Calculations on monoclinic ordered GaP$_{0.25}$As$_{0.75}$ (Cm) with GW (G0W0@PBE) yield a theoretical energy gap of 1.23 eV. In experiments on GaP0.25As0.75 (alloy, F-43m), the band gap is 1.72 eV (film, photoluminescence).
With r2SCAN, we obtain for Mo3Ir (Pm-3n) a theoretical energy gap of 0.00 eV. Measurements on it find a band gap of 0 eV (a metal, no gap).
Calculations on tetragonal NbHfSr$_2$O$_6$ (P4/mmm) (at 5 gigapascals) with revPBE yield a theoretical energy gap of 0.00 eV.
With LDA, we obtain for trigonal ordered Mg$_{0.5}$Zn$_{0.5}$O (P3m1) a theoretical energy gap of 1.34 eV. In the lab, Mg0.5Zn0.5O (alloy) shows a band gap of 4.5 eV (film).